When GaCs3Ge2O7 [C2/c] is calculated with HSE06, the theoretical least direct gap is 4.99 eV and the theoretical band gap with spin-orbit coupling is 4.99 eV. When In2FeS4 [I-42m] is calculated with HSE06, the theoretical least direct gap is 2.20 eV. In the lab, In2FeS4 (alloy, Fd-3m) shows a band gap of 1.46 eV (20 K, optical transmission). We ran HSE06 on Pr6Cs4C2I13 [I41/amd] (remark: 4f levels left out) and found that its theoretical least direct gap is 0.71 eV. We ran HSE06 on Al2GaBiS6 [C2/c] and found that its theoretical least direct gap is 3.02 eV, its theoretical band gap with spin-orbit coupling is 2.37 eV and its theoretical least direct gap with spin-orbit coupling is 2.39 eV.